First-principles data

orthorhombic YFeO3 [Pnma] by GGA-PBEsol → energy of formation -2.5 eV/atom
rhombohedral Sb₂Te₃ [R3̄m], on the r2SCAN+rVV10 structure by G0W0 and the Wannier-Mott model, for the lowest exciton, which may be dark or indirect (remark: with the binding by the Wannier–Mott model) → theoretical optical gap 0.45 eV; vs measured: band gap 0.28 eV
δ-AuSn [P63/mmc] by r²SCAN+D4 → lattice constant a 4.336 Å, lattice constant c 5.584 Å; vs measured: a = 4.323, c = 5.517 Å (δ)
gray As by r²SCAN+rVV10 → volume 22 Å³/atom; vs measured: volume 21.33 Å³/atom (78 K, diffraction)
rhombohedral AlNdO₃ by PBE+D3 (remark: 4f levels left out) → theoretical band gap 4.3 eV
pyrite FeS2 [Pa-3] by r²SCAN0 → spin moment of Fe 0.00 μB
spinel Co₃O₄ by revPBE+D3 (remark: D3 may have made this false) → isotropic shear modulus 80.4 GPa, isotropic Young's modulus 214 GPa, isotropic Poisson's ratio 0.330, elastic constant C11 299 GPa, elastic constant C12 165 GPa, elastic constant C13 165 GPa; vs measured: shear modulus 83.7 GPa (polycrystal, 295 K, resonant ultrasound spectroscopy), Young's modulus 219 GPa (polycrystal, 295 K, resonant ultrasound spectroscopy), Poisson's ratio 0.308 (polycrystal, 295 K, resonant ultrasound spectroscopy)
gamma-Ge₃N₄ by r²SCAN0 → volume 10 Å³/atom
NdIr2 [Fd-3m] by BLYP → energy of formation -0.8 eV/atom; vs measured: formation enthalpy -202.8 kJ/mol (powder, direct synthesis calorimetry)
L12 FeNi₃ [Pm3̄m] by rVV10 → isotropic shear modulus 94.2 GPa, isotropic Young's modulus 243 GPa, isotropic Poisson's ratio 0.292, elastic constant C11 274 GPa, elastic constant C12 156 GPa, elastic constant C13 156 GPa; vs measured: C11 246 GPa (298 K), C12 148 GPa (298 K)
cubic Na₂S by optB86b-vdW → lattice constant a 6.521 Å; vs measured: a = 6.539 Å (antifluorite)
ceria (CeO2) [Fm-3m] by PBE0 → electronic permittivity 5.65; vs measured: electronic permittivity 5.31 (fluorite)
LuNi [Pnma] by GGA-PBEsol → energy of formation -0.5 eV/atom; vs measured: formation enthalpy -95 kJ/mol (give or take 0.023, by high-temperature direct synthesis calorimetry)
PtSe2 [P-3m1], on the r2SCAN structure by r²SCAN with spin-orbit coupling → theoretical band gap 0.6 eV; vs measured: PtSe2 (1T, P-3m1): band gap 0.62 eV (film, bilayer, scanning tunneling spectroscopy)
cubic F₃MnRb by r²SCAN+D3 → energy of formation -3.0 eV/atom
Ga₄S₇Sn [Pc] by BLYP → lattice constant a 7.575 Å, lattice constant b 6.662 Å, lattice constant c 12.995 Å, cell angle β 105.66 degrees; vs measured: a = 7.269, b = 6.361, c = 12.408 Å (293 K, X-ray diffraction, on the paper's own axes)
CdCsGdSe₃ [Cmcm] by vdW-DF-cx → energy of formation -1.4 eV/atom
Au₂Sc [I4/mmm] by vdW-DF3-opt2 → energy of formation -0.9 eV/atom; vs measured: formation enthalpy -250.2 kJ/mol (high-temperature direct synthesis calorimetry)
orthorhombic K₂O₄S by B3LYP → volume 16 Å³/atom; vs measured: volume 15.36 Å³/atom (200 K, diffraction)
HgO₄S [Pmn2₁] by SCAN → lattice constant a 6.590 Å, lattice constant b 4.805 Å, lattice constant c 4.849 Å; vs measured: a = 6.572, b = 4.778, c = 4.812 Å (diffraction, on the paper's own axes)
LuIr2 [Fd-3m] by r²SCAN → cohesive energy 7.07 eV per atom
AgBiP₂Se₆ [R3̄], on the r2SCAN+rVV10 structure by HSE → theoretical least direct gap 2.06 eV; vs measured: smallest direct gap 1.67 eV (at 20 K, by thermoreflectance, on a thin flake)
LiO₄PZn [Cc], on the r2SCAN+rVV10 structure by r²SCAN (remark: of the electrons alone, at long wavelengths) → refractive index 1.61, birefringence 0.0116
Rh₂Sm [Fd3̄m] by GGA-PBE → lattice constant a 7.611 Å; vs measured: a = 7.54 Å (MgCu2 type, Sm-rich)
cubic spinel CdCr₂O₄ by RPBE (remark: the highest of several) → LO phonon at Γ 602 cm⁻¹
schafarzikite (FeO₄Sb₂) by PBE+D3 (remark: D3 may have made this false; the highest of several in any direction) → LO phonon at Γ 667 cm⁻¹
beta-GaLiO₂ by rev-vdW-DF2 → volume 11 Å³/atom; vs measured: volume 10.75 Å³/atom (diffraction)
wurtzite SZn by B3LYP → theoretical band gap 3.4 eV; vs measured: band gap 3.91 eV (2H, 2 K, gap at Gamma)
H3PO4 [P21/c] by optB86b-vdW → theoretical least direct gap 5.95 eV
cubic Laves phase Mo₂Zr by PBE0 → lattice constant a 7.564 Å; vs measured: a = 7.6 Å (C15)
BN [F-43m], on the r2SCAN+D4 structure by r²SCAN (remark: of the electrons alone, at long wavelengths) → refractive index 2.11, birefringence 0.000; vs measured: refractive index 2.117 (zincblende, visible range); BN (hexagonal layered (hBN), P63/mmc): size of the birefringence 0.9 (single crystal, at 250 nm, optically negative, imaging spectroscopic ellipsometry)
blue bronze K₃Mo₁₀O₃₀ by GGA-PBE → lattice constant a 19.177 Å, lattice constant b 7.577 Å, lattice constant c 10.319 Å, cell angle β 120.24 degrees